Q: What does MS2 give for Au substituting for Pd in δ-Pd2Al3 in P-3m1 (1 in 12) (remark: doubtful: it includes the strain energy of another functional's geometry)?
A: The substitutional energy is 0.75 eV.

Q: What does PBEsol give for CoNiSi₄ in No. 123?
A: The a-axis length is 3.774 Å, the lattice constant c is 5.324 Å, the crystallographic density Dx is 5.036 g/cc, the nearest-neighbor distance averaged over all atoms is 2.300 Å and the closest atom–atom distance is 2.296 Å.

In the lab, CuGaI4 (I-4) shows a = 6.123, c = 11.497 Å (diffraction).
Q: What does PBE give for CuGaI₄ in No. 82?
A: The a-axis length is 6.623 Å and the lattice constant c is 11.41 Å.

Q: What does PBE+SOC give for C₂ScTa in No. 166?
A: The mean density of states in a window of roughly ±0.4 eV centred on EF is 0.155 states/eV per atom.

Task: estimate the PBE result for N substituting for O in PbSb2O6-type CaSb2O6 in P-31m (16.7% N).
Answer: total spin magnetic moment of the cell 1 μ_B and largest atomic spin magnetic moment 0.675 μ_B

Task: estimate the PBE result for a neutral Al vacancy in Al₂N₅Sc₃ in No. 166 (40 atoms/cell) (remark: doubtful: the moment doesn't fit the electron count, so bands are partly filled on this k-mesh).
Answer: calculated largest energy gap near the Fermi level 0.646 eV and calculated energy of the lowest unoccupied state relative to the highest occupied state 0.000 eV

Task: estimate the PBE+D3(BJ) result for Mg₂N₆Si₃Zn in No. 8.
Answer: static dielectric constant ε0 9.7

Q: What does r2SCAN give for a (100) slab of As₂GaIn in No. 31 (8.3 Å thick)?
A: The specific surface energy is 0.51 J/m^2.

Task: estimate the LDA result for a (010) slab of HfNbO₄ in No. 59 (7.2 Å thick).
Answer: electron affinity 3.54 eV

Task: estimate the PBE result for a freestanding sheet of Cr₃PtSe₈.
Answer: net spin moment 0.57 Bohr magnetons per atom

Q: What does PBEsol+D3 give for a freestanding sheet of BiSSbTe₂ in No. 160 (N = 3 layers)?
A: The calculated Eg^dir is 0.333 eV.

Q: What does r²SCAN+rVV10 give for MgCdCl2Br2 in Cm?
A: The CBM effective mass is 0.40 m_e.

Task: estimate the PBE result for a (100) slab of MoW₂ in No. 12 (19.1 Å thick).
Answer: calculated E_gap 0.00 eV

Q: What does PBE give for a neutral Zr-on-Ta antisite defect in C₂TaZr in No. 123 (supercell size: 32 atoms, reference: pure elements)?
A: The defect formation energy is -0.65 eV.

Task: estimate the rSCAN result for Li substituting for Ag in AgCuIn4 in I422 (1 in 4) (remark: doubtful: it includes the strain energy of another functional's geometry).
Answer: substitutional energy -0.47 eV

Task: estimate the SevenNet-l3i5 (machine-learned potential) result for MoSn₂ in No. 180 (remark: doubtful: it relaxed to a cell whose proportions differ from the given one's by over 8%).
Answer: volume 20.1 Å3/atom

Q: What does PBEsol give for CNTaTi in No. 123?
A: The mean density of states in a window of roughly ±0.4 eV centred on EF is 0.359 states/eV per atom.

Task: estimate the PBE result for a (001) slab of Ga₄Ni₃ in No. 12 (13.9 Å thick).
Answer: nearest-neighbor distance averaged over all atoms 2.414 Å, film thickness measured between the outermost atomic centers 12.21 Å and closest atom–atom distance 2.376 Å

Q: What does PBE+D3(BJ) give for Se-site Bi in In₂SSe in No. 187 (site fraction 1/8)?
A: The substitutional energy is 2.04 eV.

Q: What does PBEsol give for a (112̄0) slab of C₂TaTi in No. 166 (4.6 Å thick)?
A: The work function Φ is 4.04 eV.

Task: estimate the r2SCAN result for the (100) surface of WMnCo2P2 in Pmn21 (7.1 Å film).
Answer: net spin moment 0.71 Bohr magnetons per atom

Q: What does PBEsol give for a (010) slab of Ta₄V in No. 69 (9.2 Å thick)?
A: The specific surface energy is 2.54 J/m^2.

Q: What does PET-OMat-S (machine-learned potential) give for the (110) surface of NbAs2 in I4/mmm (9.6 Å film)?
A: The specific surface energy is 0.72 J/m^2.

In the lab, C (Fd-3m) shows a volume of 5.67 Å³/atom (293 K, diffraction).
Q: What does r2SCAN give for diamond (C)?
A: The volume is 5.7 Å3/atom.

Task: estimate the PBE result for zircon-type AsO₄Sc.
Answer: volume 12.0 Å3/atom

Q: What does HSE06 give for a (110) slab of zinc blende AlP in No. 216 (5.8 Å thick)?
A: The ionization energy is 6.07 eV.

Task: estimate the MACE-MPA-0 (machine-learned potential) result for AuCuNa₆O₄ in No. 65.
Answer: formation enthalpy -1.21 eV/atom

Task: estimate the SevenNet-l3i5 (machine-learned potential) result for C₂CrTi in No. 166.
Answer: formation enthalpy -0.41 eV/atom

Task: estimate the r2SCAN result for Co₄Ru in No. 12 (remark: doubtful: it includes the strain energy of another functional's geometry).
Answer: formation enthalpy 0.12 eV/atom

Task: estimate the PBE result for the (110) surface of zinc-blende CdTe in F-43m (7.0 Å film).
Answer: specific surface energy 0.23 J/m^2

Task: estimate the PBE result for a (010) slab of HfN₃Zr₂ in No. 59 (9.2 Å thick).
Answer: specific surface energy 1.45 J/m^2

Task: estimate the LDA result for Mo-site vanadium in a sheet of MoS₂Te₂W (with 16.7% vanadium and +2.4% equibiaxial strain in the sheet plane) (remark: doubtful: the moment doesn't fit the electron count, so bands are partly filled on this k-mesh).
Answer: calculated largest energy gap near the Fermi level 0.941 eV and calculated energy of the lowest unoccupied state relative to the highest occupied state 0.000 eV